Simulation summary

According to HSE06 hybrid DFT, Al2ZnSc3 [No. 123] has an average volume per atom of 19.1 Å³/atom.
According to HSE06 hybrid DFT, In5GaS8 [I-4] (-1% uniaxial strain along [110]) has an average volume per atom of 23.3 Å³/atom.
According to HSE06+D3(BJ), ZnSbS3 [No. 12] (remark: doubtful: it relaxed to a cell whose proportions differ from the given one's by over 8%) has a formation energy of -0.36 eV per atom.
According to RPA@r2SCAN, Zn2AuTi [No. 225] has a formation energy of -0.23 eV per atom.
According to sX-LDA, LuCdAsS [No. 160] (using the CdInAsS cell parameters) has a calculated minimum direct energy gap of 1.897 eV.
At the BEEF-vdW level, TiZr2SSe5 [No. 8] shows an average volume per atom of 26.2 Å³/atom.
At the PET-OMat-S (machine-learned potential) level, InCu4Mn [No. 216] (uniaxial ε_[110] = +3%, ε⊥ = 0) shows an E_strain of 5.892 meV/atom and a uniaxial stress (tension positive) of 4.275 GPa.
According to WC, Al2Ga3PAs4 [No. 160] has a mh* (harmonic average over directions) of 0.164 m₀.
At the r2SCAN meta-GGA level, CaSr2BaS4 [No. 65] shows a density ρ of 3.599 g/cm3, a ⟨dNN⟩ of 2.973 angstrom, a unit-cell edge length a of 8.574 angstrom, a b of 12.11 angstrom, a lattice constant c of 4.274 angstrom and a mean bond length at the Sr site for 6-fold coordination of 3.030 angstrom.
According to DFT (PBEsol), HgCd4Te5 [No. 160] (remark: without LO-TO splitting) has a highest optical phonon frequency at Γ of 157 cm⁻¹.
According to DFT (PBEsol), TaRbF3 [No. 221] (-2.25% equibiaxial strain in (001)) has a lowest optical phonon frequency at Γ (imaginary shown as negative) of 72.45 cm⁻¹.
At the r2SCAN+D4 level, In3AlAs3Sb [Pmm2] shows a calculated bandgap energy of 0.21 eV.
At the N12 level, InRh3CaGe [No. 187] shows a formation energy of -0.49 eV per atom.
According to SevenNet-0 (machine-learned potential), AuLaSe2 [No. 12] (-1% equibiaxial strain in (001)) has an average volume per atom of 30.6 Å³/atom.
At the SevenNet-l3i5 (machine-learned potential) level, palmierite-type Nb2Ba3O8 [No. 166] (-0.8% equibiaxial strain in (0001)) shows an average volume per atom of 18.0 Å³/atom. When unstrained Nb2Ba3O8 (R-3m) is measured, the volume is 17.29 Å³/atom (diffraction).
At the DFT (PBEsol) level, WAlB4 [P6/mmm] shows a C33 of 428.8 GPa, a C44 of 70.34 GPa, a Poisson's ratio (Hill) of 0.262, a longitudinal wave velocity of the polycrystalline aggregate of 7.207 km s⁻¹, an aggregate shear-wave velocity VS of 4.093 km s⁻¹ and a Debye temperature from elastic constants of 661.8 K.